HoMg (Pm-3m): theory against experiment

Volume
- calculated, r2SCAN: 26.92 Å³/atom
- calculated, PBE: 26.9 Å³/atom
- expt.: 26.47 Å³/atom (diffraction)
- expt.: 26.79 Å³/atom (diffraction)